With r2SCAN, we obtain for KIrSe₂(0001) surface [P3̄m1] an ionization potential (IP) of 1.29 eV.
Calculations on CaTeF₆ [Fm3̄m] with r2SCAN yield an elastic shear modulus of 21 GPa and an E-modulus of 57 GPa.
Calculations on CaCu₂Zn₉(110) surface [I4₁/amd] (same orientation, cut at a different position) with r2SCAN yield a surface energy γ of 1.20 J/m2.
Calculations on Ti₂CrRh [P4/mmm] with r2SCAN+DMFT at 600 K with a fixed double counting yield a relative DMFT spectral weight of the magnetic ions at the poorer gap edge (taken as 0 for no gap or a gap set by a wide band) of 0.00 %.
Calculations on Magnéli phase V₅O₉ with r2SCAN yield a cell volume per atom of 10.0 A^3/atom. When it is measured, the volume is 10.00 Å³/atom (diffraction).
Calculations on sodium bismuth titanate [R3] with HSE06 yield a theoretical min. direct gap of 4.14 eV. Measurements on Na0.5Bi0.5TiO3 (alloy, R3c) find an optical gap of 3.03 eV (ceramic, direct-gap Tauc plot, UV-visible Tauc plot).
Calculations on NaGeBO4 [I-4] with a fit to the RPA's screening (on r2SCAN's bands) yield a screening parameter μ of 1.40 Å⁻¹.
Calculations on Ca4As2S [I-42d] with r2SCAN yield a formation energy per atom of -1.67 eV atom⁻¹.